- RbCuO in I4/mmm, #139, started as I4/m: DFT-PBE computed band gap 1.2 eV
- rhombohedral Ni3Se2 in R32, -1.5% biaxial strain in the (0001) plane, other dimensions held: revPBE density of states within about 0.2 eV of the Fermi level 0.392 states/eV per atom
- TbYAl₄ in P6/mmm, #191, +2.4% biaxial strain in the (11-20) plane, other dimensions held: DFT-PBEsol density of states within about 0.2 eV of the Fermi level 1.579 states/eV per atom, spin polarisation near the Fermi level -72.49 %, largest spin moment on one atom 5.941 μB, energy relative to the unstrained cell 11.81 meV/atom, mean in-plane stress, positive in tension 3.838 GPa
- MgHgS₂ in P-4m2, #115, on the lattice of CdHgS2: DFT-PBE mean distance to the nearest neighbour 2.553 Å, mean distance from the Mg site to its 4 nearest neighbours 2.525 Å
- CoIr₂ in P-3m1, #164, +2% biaxial strain in the (0001) plane: DFT-PBE net moment 0.5 μB per atom
- GeSi₂ in P3m1, #156, -2% uniaxial strain along [0001]: Tersoff (force field) energy relative to the unstrained cell 4.374 meV/atom, uniaxial stress, positive in tension -3.359 GPa
- W₃MoTe₈ in Pmm2, #25: rev-vdW-DF2 volume 25 Å³ per atom
- cubic Laves phase HfV₂: RPBE density of states within about 0.2 eV of the Fermi level 2.596 states/eV per atom
- BiMnO₂S in Fmm2, #42: rev-vdW-DF2 volume 14 Å³ per atom
- TiNbAl₆ in Cmmm, #65: optB88-vdW (remark: without LO-TO splitting) top optical phonon 370 cm⁻¹
- Ge5SiN8 in I-4: DFT-PBE bulk modulus 193 GPa
- HfZrSn₂Se₈, two-dimensional crystal, on the lattice of HfZrSn2S8: DFT-HSE06 computed band gap 1.1 eV
- MgCdSn2O4 in Pm: DFT-PBEsol mean electron mass 0.53 electron masses
- 4H-ZnS, +0.8% biaxial strain in the (0001) plane: DFT-PBE volume 20 Å³ per atom [experiment: unstrained ZnS (4-layer polytype, P63mc): volume 19.81 Å³/atom (diffraction)]
- TiSi₂ in I4/mmm, #139: DFT (LDA) density of states within about 0.2 eV of the Fermi level 0.779 states/eV per atom, mean Fermi velocity 4.259 10⁵ m/s
- Gd₃Ru₈C₆ in Fmmm, #69: PBE+U energy of formation 0.0 eV per atom